Calculated properties

When CdCl2 (R-3m) (+1.5% shear strain between [1-100] and [0001]) is calculated with HSE06@PBE, the theoretical band gap Eg is 4.7 eV. Experimentally, unstrained CdCl2 (R-3m) has a band gap of 6.4 eV (single crystal, near-normal-incidence reflectance). We ran r²SCAN+D3(BJ) on SnGeSSe3 (P3m1) and found that its theoretical band gap Eg is 0.4 eV. When O3SrTi (Amm2) is calculated with GGA-PBEsol, the theoretical band gap Eg is 1.9 eV. As measured, O3SrTi (cubic perovskite, Pm-3m) has a band gap of 3.2 eV. We ran r²SCAN0 on BInN4Sc2 (Cmmm) (remark: doubtful: the step to a band edge, which was taken from another method's bands, may not hold here) and found that its theoretical band gap Eg is 1.5 eV.